r2SCAN predicts that In4P3Sb [P-43m] has an average volume per atom of 27.9 Å³/atom.
PET-OMat-S (machine-learned potential) gives Sc2Au2C [R-3m] a G_Hill of 40.91 GPa, a Young's modulus (Voigt–Reuss–Hill average) of 108.1 GPa, a C11 of 143.2 GPa, a C12 of 68.00 GPa, a C13 of 74.82 GPa and a C33 of 200.4 GPa.
GW (G0W0@HSE06) predicts that BrCd2Cl5Cs2 [#8] has a calculated E_gap of 5.71 eV.
PET-OMat-S (machine-learned potential) predicts that CaMg3Sb2N6 [P1] has a ΔH_f of -0.44 eV/atom.
LDA gives AsFCl2 [Cm] (at 6 GPa) an average volume per atom of 18.0 Å³/atom.
HSE06 predicts that the Ba-Au-In compound BaAuIn5 [#123] has a G_Hill of 21.20 GPa, a Young's modulus (Voigt–Reuss–Hill average) of 54.58 GPa, a C11 of 76.32 GPa, a C12 of 25.93 GPa, a C13 of 27.05 GPa and a C33 of 71.99 GPa.
LDA (VWN) predicts that ZrSn2Te6 (zirconium tin telluride) [#162] has a mean density of states in a window of roughly ±0.2 eV centred on E_F of 0.957 states/eV per atom.
WC predicts that RbAlSbH [P3m1] (remark: doubtful) has a hole effective mass (harmonic mean over directions) of 0.234 mₑ.
PBEsol+DMFT gives the Pt-Ni compound PtNi5 [#187] (biaxially strained by -1.5% in the (0001) plane) a max. long-lived d moment (PM state) of 0.419 μ_B, a highest instantaneous on-site magnetic moment of the d electrons of 1.049 μ_B and a quasiparticle mass renormalization of 2.372.
vdW-DF2 gives YZn2Ge2 (yttrium zinc germanide) [#164] an average volume per atom of 22.6 Å³/atom.
PBEsol gives Mg2SeTe [#123] an average volume per atom of 23.1 Å³/atom.
HSE06 gives Be2Hg4TeSe5 [Cm] (-1.5% biaxial strain in the (001) plane) a lowest zone-center optical phonon frequency (negative if imaginary) of 28.80 cm^-1.
PBEsol+D3(BJ) predicts that InS2Sb [#123] has an average volume per atom of 21.7 Å³/atom.
PBEsol predicts that CsZnSb [P63/mmc] has a calculated direct gap E_g,dir of 0.516 eV.
r2SCAN predicts that YSeO3F [P21/m] (+0.75% uniaxial strain along [100]) has an energy relative to the unstrained structure of 0.422 meV per atom and a longitudinal stress in uniaxial tension (+) or compression (−) of 1.085 GPa.
r2SCAN+SOC gives La2ScSn2 [Immm] a mean density of states in a window of roughly ±0.2 eV centred on E_F of 0.881 states/eV per atom.
TM gives CdAs2 (cadmium diarsenide) [#98] (-0.75% [110] uniaxial strain) an average volume per atom of 24.4 Å³/atom.
PBEsol gives the Nb-Rh-Pt-Pd compound NbRhPtPd [#119] (remark: without LO-TO splitting) an ω_max(Γ) of 197 cm^-1.
HSE06 predicts that CsK2LaI6 [R3] has a maximum zone-centre phonon frequency ω_max of the modelled cell of 131.5 cm^-1.
In experiments on AgCuIn2Se4 (alloy, I-42d), the band gap is 1.09 eV (film, 300 K, optical transmission). HISS predicts that AgCuIn2Se4 (silver copper indium selenide) [#82] (+3% shear deformation between [001] and [100]) has a calculated E_gap of 1.31 eV.
LDA predicts that the W-Mo compound WMo3 [#71] has an average volume per atom of 15.2 Å³/atom.
As measured, GaN (P63mc) at ambient pressure has a band gap of 3.36 eV (bulk). HSEsol predicts that GaN [P42/mnm] (at 12 GPa) has a calculated E_gap of 3.50 eV.
r2SCAN predicts that TaO (tantalum monoxide) [#166] has a theoretical density of 14.89 g/cm^3, an average nearest-neighbour interatomic distance of 2.286 Å, a lattice parameter along the a axis of 2.802 Å, a c-axis length of 9.690 Å and a mean Ta-site bond distance (CN = 6) of 2.286 Å.
r2SCAN+D3(BJ) gives C5H3ClN2O2 [#1] (under 4 GPa pressure) a distance from hydrogen to the furthest atom in its first coordination sphere of 1.082 Å and a relative change in volume ΔV/V_0 of -15.12 %.
SevenNet-l3i5 (machine-learned potential) predicts that CN3Ti4 [#38] has a G_Hill of 123.2 GPa, a Young's modulus (Voigt–Reuss–Hill average) of 318.2 GPa, a Voigt-Reuss-Hill Poisson ratio ν_VRH of 0.292, a polycrystalline longitudinal elastic wave velocity v_l of 9.175 km/s, a polycrystalline shear wave velocity of 4.973 km/s and a Debye temperature Θ_D from the average sound velocity of 761.0 K.
r2SCAN predicts that MgCd2SeSTe [Cm] (+3% biaxial strain in the (001) plane) has an average volume per atom of 29.4 Å³/atom.
HSE06 gives C3HfSi2 [#44] a lattice parameter along the a axis of 3.206 Å, a lattice parameter b of 9.866 Å, a c-axis length of 4.552 Å, a theoretical density of 6.244 g/cm^3, an average nearest-neighbour interatomic distance of 1.926 Å and a Hf–neighbour distance averaged over the 4 closest atoms of 2.161 Å.
PBEsol predicts that As2B3Sb [#44] (biaxially strained by +2.4% in the (010) plane) (remark: doubtful) has a static k value of 11.1.
r2SCAN gives the Mg-Ir-Al compound Mg2IrAl3 [#194] an average volume per atom of 16.6 Å³/atom.
HSE06 gives the Zn-Sn-Bi compound ZnSnBi2 [#122] (remark: doubtful: it includes the strain energy of another functional's geometry) a ΔH_f of 0.03 eV/atom.
HSE06 gives BaPtBiO6 (barium platinum bismuth oxide) [#149] (-1% [11-20] uniaxial strain) (remark: doubtful: the cells may differ in a second way, such as a distortion that only some of them made, so their differences needn't come from the stated change) an average volume per atom of 16.3 Å³/atom.
HSE06 predicts that Co2AlSi2 [P-3m1] (+3% biaxial strain in the (0001) plane) (remark: without LO-TO splitting) has an ω_max(Γ) of 452 cm^-1.